Calculated properties

We ran r2SCAN on NbVPt6 [P4/mmm] and found that its V/N is 15.4 A^3/atom.
We ran HSE06 on Sr2SnF8 [C2/m] and found that its theoretical direct gap Eg,dir is 6.715 eV and its median energy of optical transitions is 15.98 eV.
When CrCo [P4/mmm] is calculated with r2SCAN, the V/N is 10.5 A^3/atom.
When CsSiS3 [P-1] is calculated with PET-OMat-S (machine-learned potential), the compression modulus is 21 GPa.
When 87R-silicon carbide (+2.4% biaxial strain in the (0001) plane) is calculated with HSE06, the perpendicular strain ε⊥ along the (0001) normal is -0.455 %.
When Pt3ZnPbSb [Amm2] is calculated with HSE06, the density of states N(E) averaged over approximately EF ± 0.4 eV is 0.296 states/eV per atom.
We ran r2SCAN on FeRh3Ni3 [I4mm] (remark: doubtful) and found that its lowest ω_opt(Γ) (< 0 if imaginary) is 76.11 cm^-1.
We ran mBEEF on V3Ni [Pm-3n] (+1.2% biaxial strain in the (001) plane) and found that its density of states N(E) averaged over approximately EF ± 0.2 eV is 1.382 states/eV per atom.
We ran HSE06@PBE on potassium hexaiodoplatinate [P4/mnc] and found that its theoretical direct gap Eg,dir is 1.432 eV. Experiment gives K2PtI6 (P4/mnc) a band gap of 1.36 eV (powder).
When Eu2Zn7Al [P-4m2] (+2% uniaxial strain along [110], other dimensions held) is calculated with MACE-MPA-0 (machine-learned potential), the energy relative to the unstrained structure is 1.884 meV per atom and the applied uniaxial stress (σ > 0 for tension) is 1.476 GPa.
We ran LDA on W4ReMo3Sn4 [Amm2] (+0.75% biaxial strain in the (100) plane) and found that its density of states N(E) averaged over approximately EF ± 0.4 eV is 0.442 states/eV per atom.
When Cu2VAlO4 [P-3m1] is calculated with HSE06, the magnetic moment per atom is 0.25 μB per atom.
When MgZn3Te4 [P-43m] is calculated with PET-MAD-S 1.6+D3(BJ) (machine-learned potential), the ΔHf is -0.68 eV atom⁻¹.
When ZnInGaSe3Te [P1] (+1.2% uniaxial strain along [100]) is calculated with HSE06, the theoretical electronic band gap is 1.95 eV.
We ran SevenNet-l3i5 (machine-learned potential) on IrNiAg3Ru2 [Cm] and found that its compression modulus is 163 GPa.
We ran LAK on Mg3Be2Se3Te2 [R3m] (at 4 GPa) (remark: doubtful: the gap is so narrow that the bands may be crossed or inverted) and found that its theoretical electronic band gap is 0.02 eV.
We ran PET-MAD-S 1.6 (machine-learned potential) on Fr2KInCl6 [Fm-3m] and found that its V/N is 32.8 A^3/atom.
We ran PBEsol on MgCd2HgTe4 [P3m1] and found that its effective mass of electrons is 0.04 m_0.
When Co2RuAl4 [R3m] is calculated with MACE-MPA-0 (machine-learned potential), the elastic constant C44 is 54.24 GPa, the VRH Poisson's ratio is 0.305, the isotropic aggregate VP is 6.184 km/s, the shear sound speed (polycrystalline) is 3.274 km/s and the Debye temperature from elastic constants is 456.0 K.
We ran HSE06 on InRuNi2C [P4/mmm] and found that its compression modulus is 228 GPa.
We ran PBEsol on Y3CoO [P4/mbm] and found that its ΔHf is -1.21 eV atom⁻¹.
When BaSr2O3 [Immm] (Imm2 order) is calculated with r2SCAN, the relative energy E_rel (reference: Immm ordering) is 0.000 meV per atom.
We ran HSE06 on calcium selenite [P21/c] and found that its theoretical electronic band gap is 5.74 eV.
We ran HSE12 on Mg3Pd4Ga2 [P-3m1] (-2.4% biaxial strain in the (0001) plane) and found that its density of states N(E) averaged over approximately EF ± 0.2 eV is 0.280 states/eV per atom and its average in-plane normal stress (+ tensile, − compressive) is -6.502 GPa.
When Sb4GaN4As [I-4m2] is calculated with r2SCAN, the density is 6.174 g/cm^3, the mean nearest-neighbour distance is 2.150 Å, the a is 3.200 Å, the cell length c is 36.13 Å and the average distance from the Sb site to the atoms in its nearest-neighbour shell is 2.386 Å.
We ran r2SCAN on FePdS2 [P-6m2] (-1% uniaxial strain along [0001]) and found that its magnetic moment per atom is 0.63 μB per atom.
When TiNb3Ga4 [Pmm2] (+2% biaxial strain in the (001) plane) is calculated with r2SCAN, the density of states N(E) averaged over approximately EF ± 0.2 eV is 0.425 states/eV per atom, the energy relative to the unstrained structure is 11.91 meV per atom and the average in-plane normal stress (+ tensile, − compressive) is 5.631 GPa.
When C8O4S2 [Pnnm] is calculated with r2SCAN+D4, the theoretical electronic band gap is 1.54 eV.
When Si2H7NS [Cc] (-0.75% biaxial strain in the (001) plane) is calculated with r2SCAN+rVV10, the a is 6.120 Å, the lattice parameter b is 10.43 Å, the mean nearest-neighbour distance is 1.376 Å, the shortest N–neighbor distance in the first coordination shell is 1.028 Å and the longest N bond length in the first coordination shell is 1.048 Å.
When Ti6Ga2C [I4/mmm] (on the lattice of V6Ga2C) is calculated with optPBE-vdW, the density of states N(E) averaged over approximately EF ± 0.2 eV is 1.153 states/eV per atom.
When Sr2NbN3 [C2/c] (+1% biaxial strain in the (001) plane) is calculated with M08-HX (remark: doubtful: the step to a band edge, which was taken from another method's bands, may not hold here), the theoretical electronic band gap is 5.71 eV.
We ran HSE06+D3(BJ) on Hf2S3Te [C2/m] (+2% uniaxial strain along [010]) and found that its theoretical direct gap Eg,dir is 0.916 eV.